First-principles data

* MoS₂, two-dimensional crystal: HSE06 hybrid DFT calculated largest E_g near the Fermi energy 2.314 eV, calculated gap between the highest occupied and lowest unoccupied levels 2.314 eV
* ordered SiTe₀.₅S₁.₅ (space group C2): mBJ (remark: doubtful) hole effective mass (harmonic mean over directions) 2.477 m_0
* LaIrSi₃ (space group I4mm), (100) surface plane, 4.3 Å slab: DFT (PBE) work function φ 4.11 eV
* ZnGa₂O₄ (space group I4₁/amd), antimony on the zinc site (Sb_Zn), 1/4 substitution: DFT (PBEsol) unit cell dimension a 6.007 angstrom, c-axis lattice parameter 8.527 angstrom, mean dopant-site bond length (CN = 4) 2.153 angstrom, relative variation of the volume per atom 5.663 %
* ilmenite CoTiO₃: WC net spin moment 0.60 μB per atom
* rock-salt MgS, (110) surface plane, 9.2 Å slab: DFT (PBEsol) VBM depth below vacuum 4.95 eV
* Mn₉InGa₂ (space group P6̄2m): PET-OMat-S (machine-learned potential) bulk modulus B_0 70 GPa
* FeB-type TiSi, (010) surface plane, 7.2 Å slab: DFT-LDA surface energy σ 2.30 J/m²
* ordered SnS₀.₅Se₀.₅, two-dimensional crystal: DFT-LDA VBM depth below vacuum 4.44 eV
* Mg₂AuCu₃ (space group R3̄m), neutral copper monovacancy (V_Cu), -0.75% equibiaxial strain in (0001) ∥ cubic {111}, supercell size: 24 atoms: WC D(E) averaged from about 0.4 eV below to about 0.4 eV above E_F 0.358 states/eV per atom
* ordered In₀.₇₅Ga₀.₂₅P (space group P4̄3m), lead on the gallium site (Pb_Ga), 1/4 substitution: DFT-LDA energy of substitution 1.68 eV
* CdSnS₂ (space group R3m): revTPSS (remark: doubtful) hole effective mass (harmonic mean over directions) 0.985 m_0
* 2H-WS2 (space group P63/mmc): vdW-DF2 calculated min. direct gap 1.518 eV; vs measured: smallest direct gap = 1.97 eV (spectroscopic ellipsometry)
* Zn₂PI (space group R3m), two-dimensional crystal, 2-layer slab: PBE+D3(BJ) (remark: doubtful) E_vac − E_CBM 2.91 eV
* Rh, (311) film, about 11 Å thick, with Ru for the outermost Rh: RPBE D(E) averaged from about 0.2 eV below to about 0.2 eV above E_F 1.556 states/eV per atom
* Cd₃Be₃S₅Se (space group P3m1), neutral sulfur monovacancy (V_S) (site 3 of 5), simulation box of 36 atoms: HSE06 hybrid DFT calculated gap between the highest occupied and lowest unoccupied levels 1.099 eV